Calculated properties

With r2SCAN+rVV10, we obtain for Ho4O4(BO3)Cl (space group P21/c) a formation energy of -3.71 eV per atom.
With PBEsol+DMFT at 600 K, we obtain for Co2Cs2Se2Cl (space group I4/mmm, no. 139) (double counting: following, kelvin: 600) a share of the density of states projected onto magnetic ions at the poorer gap edge in dynamical mean-field theory (0 if there is no gap or a wide band sets it) of 0.0 %.
With DFT-PBE, we obtain for MgCaCs2F6 (space group Fm-3m, no. 225) a cell volume per atom of 17.1 Å³/atom.
Calculations on Be2I3Br (space group P222_1, no. 17) with r2SCAN+rVV10 yield a density ρ of 4.34 g/cm3, a ΔE vs. competing phases of 16 meV per atom and a cohesive energy E_c of 3.02 eV per atom.
With DFT-r2SCAN, we obtain for Co2YLi (space group Pmma, no. 51) a formation energy of -0.02 eV per atom.
With DFT-r2SCAN, we obtain for ULa2O6 (space group P-3m1, no. 164) an incompressibility of 159 GPa.
Calculations on ZnNb (space group R-3m, no. 166) with r2SCAN+rVV10 yield a density ρ of 8.48 g/cm3, a ΔE vs. competing phases of -4 meV per atom, a cohesive energy E_c of 4.43 eV per atom and an electronic density of states at the Fermi level N(E_F) of 0.48 per eV per atom.
Calculations on BeEuSbO5 (space group C2/c, no. 15) with the Hubbard-I limit (on PBEsol, with multiplets scaled to measurement) yield an energy to transfer an electron from the filled bands into the 4f shell of 3.2 eV and a valency of the lanthanide ion within Hubbard-I of 3.
Calculations on ZrOS (space group P213) with DFT-r2SCAN yield a formation energy of -2.80 eV per atom.
Calculations on VLiRb2S4 (space group Fddd, no. 70) with DFT-PBE yield a cell volume per atom of 29.3 Å³/atom. Experimentally, VLiRb2S4 (Fddd) has a volume of 27.53 Å³/atom (diffraction).
Calculations on CoKO3 (space group P6_3/mmc, no. 194) with DFT-r2SCAN yield a formation energy of -1.18 eV per atom.
With DFT-r2SCAN, we obtain for ZnFe3Mn4C2 (space group Pmmm, no. 47) a formation energy of 0.04 eV per atom.